HISS predicts that monoclinic tungsten(VI) oxide (P21/c) has a calculated widest gap near the Fermi level of 3.639 eV and a calculated gap between filled and empty levels of 3.639 eV. Measurements on it find a band gap of 2.6 eV (bulk). r2SCAN+rVV10 predicts that a Zn atom occupying a Ti lattice site (ZnTi) in cubic STO (1 in 8) (remark: doubtful: the moment doesn't fit the electron count, so bands are partly filled on this k-mesh) has a calculated widest gap near the Fermi level of 1.807 eV and a calculated gap between filled and empty levels of 0.000 eV. In experiments on undoped SrTiO3 (Pm-3m), the band gap is 3.2 eV (bulk). SOGGA11-X gives Ba substituting for Y in M-YTaO4 (C2/c) (1 in 4) (remark: doubtful) a calculated widest gap near the Fermi level of 3.760 eV. Measurements on undoped YTaO4 (C2/c) find a band gap of 5.0 eV (transmittance). DD-r2SCANH predicts that a Na atom occupying a Ge lattice site (NaGe) (6-fold site) in gamma-germanium nitride (1 in 12) has a calculated widest gap near the Fermi level of 0.699 eV, a calculated gap between filled and empty levels of 0.000 eV, a net spin moment of the cell of 3 μB and a largest spin moment on one atom of 0.413 μB. r2SCAN+SOC gives I substituting for Te (next to 4 Zn) in Mg2Zn4Se3Te3 (Cm) (1 in 9) a calculated widest gap near the Fermi level of 1.589 eV and a calculated gap between filled and empty levels of 0.000 eV. DFT-HSE06 gives a Ga atom occupying a Zn lattice site (GaZn) (next to 4 Te) in Zn4SeTe3 (Pmm2) (1 in 16) a calculated widest gap near the Fermi level of 1.731 eV and a calculated gap between filled and empty levels of 0.000 eV. DFT (LDA) gives a neutral Zn-on-Mg antisite (site 1 of 2) in Mg2Zn4SSe5 (P3m1) (48-atom cell) a calculated widest gap near the Fermi level of 1.330 eV and a calculated gap between filled and empty levels of 1.330 eV. DFT-HSE06 gives CuHg2GaS4 (I-4) a calculated widest gap near the Fermi level of 0.992 eV and a calculated gap between filled and empty levels of 0.992 eV. DFT-HSE06 gives La4Zr3O12 (R-3) a calculated widest gap near the Fermi level of 5.550 eV and a calculated gap between filled and empty levels of 5.550 eV. DFT-PBEsol predicts that a Pb atom occupying an Al lattice site (PbAl) (4-fold site) in Ca2Al2O5 (dicalcium aluminate) (Fmmm) (1 in 8) has a calculated widest gap near the Fermi level of 2.948 eV and a calculated gap between filled and empty levels of 0.229 eV. r2SCAN+rVV10 predicts that a neutral interstitial Ne atom (Ne_i) in Cd4Hg2S5Se (P3m1) (36-atom cell) has a calculated widest gap near the Fermi level of 0.293 eV and a calculated gap between filled and empty levels of 0.293 eV. r2SCAN+D3(BJ) gives antifluorite dimagnesium carbide a calculated widest gap near the Fermi level of 1.118 eV and a calculated gap between filled and empty levels of 1.118 eV. DFT-HSE06 gives 1T-TiS2 (P-3m1) a calculated widest gap near the Fermi level of 0.611 eV and a calculated gap between filled and empty levels of 0.611 eV. In experiments on it, the optical gap is 0.7 eV (C6 (CdI2 type), 298 K, near-stoichiometric, slightly Ti-rich). DFT-HSE06 gives Hf2ZrTiO8 (C2/m) a calculated widest gap near the Fermi level of 4.167 eV and a calculated gap between filled and empty levels of 4.167 eV. HSE06+D3(BJ) predicts that a Ge atom occupying a S lattice site (GeS) (site 2 of 3) in TiS3 (titanium trisulfide) (P21/m) (1 in 24) (remark: doubtful: the moment doesn't fit the electron count, so bands are partly filled on this k-mesh) has a calculated widest gap near the Fermi level of 0.562 eV, a calculated gap between filled and empty levels of 0.000 eV, a net spin moment of the cell of 1 μB and a largest spin moment on one atom of 0.359 μB. Experimentally, undoped TiS3 (P21/m) has a band gap of 1.07 eV (optical absorption). AM05 predicts that N substituting for O (next to 3 Ge) in TiGeO4 (Pmmm) (12.5% N) has a calculated widest gap near the Fermi level of 0.529 eV and a calculated gap between filled and empty levels of 0.529 eV.